Calculated properties

In the lab, SrF2 (Fm-3m) shows a volume of 15.54 Å³/atom (diffraction). With AM05, we obtain for cubic strontium fluoride (Fm-3m, no. 225) an atomic volume of 16.3 Å3/atom.
Measurements on CuCl (P63mc) find a volume of 21.25 Å³/atom (diffraction). Calculations on CuCl (copper(I) chloride) (Fm-3m, no. 225) with DFT-PBEsol yield an atomic volume of 15.6 Å3/atom.
Calculations on HfTi2CrN4 (P2/m, no. 10) (+1.6% biaxial strain parallel to (001)) with PET-OMat-S (machine-learned potential) yield an atomic volume of 10.2 Å3/atom.
With PBE+U, we obtain for Gd4EuGeSi2 (I4/mcm) an atomic volume of 26.1 Å3/atom.
With DFT (LDA), we obtain for SnCaH4 (P-6m2, no. 187) an atomic volume of 10.2 Å3/atom.
Calculations on Zr6CN5 (P2/m) (+2.4% uniaxial strain along [100]) with DFT-PBEsol yield an atomic volume of 12.1 Å3/atom.
With PET-OMat-S (machine-learned potential), we obtain for Ge3C5 (P-43m, no. 215) an atomic volume of 10.3 Å3/atom.
Calculations on BaCrSTe (Pmm2) with PET-OMat-S (machine-learned potential) yield an atomic volume of 29.5 Å3/atom.
Calculations on Al4TeSeS2 (P3m1) with rVV10 yield an atomic volume of 25.4 Å3/atom.
With PW91, we obtain for Pb6S5Se (P-6m2, no. 187) an atomic volume of 33.8 Å3/atom.
With DFT-r2SCAN, we obtain for Si3GeTa2 (F222) an atomic volume of 16.3 Å3/atom.
Calculations on WSnO5 (I4mm, no. 107) with DFT (LDA) yield an atomic volume of 18.5 Å3/atom.
Calculations on WVHf2Si4 (Pmmm, no. 47) with DFT-PBE yield an atomic volume of 15.6 Å3/atom.
With PET-OMAD-S (machine-learned potential), we obtain for SnSi3C2Ge2 (Amm2, no. 38) (under an applied pressure of 1.5 GPa) an atomic volume of 16.1 Å3/atom.
When unstrained CsSnI3 (Pnma) is measured, the volume is 43.59 Å³/atom (300 K, diffraction). With r2SCAN+SOC, we obtain for α-cesium tin iodide (-0.8% axial strain in the [001] direction) an atomic volume of 48.4 Å3/atom.
In experiments on unstrained GeO2 (P42/mnm), the volume is 9.26 Å³/atom (diffraction). Calculations on GeO2 (germanium dioxide) (I-4m2, no. 119) (+1% biaxial strain parallel to (100)) with DFT (LDA) yield an atomic volume of 16.4 Å3/atom.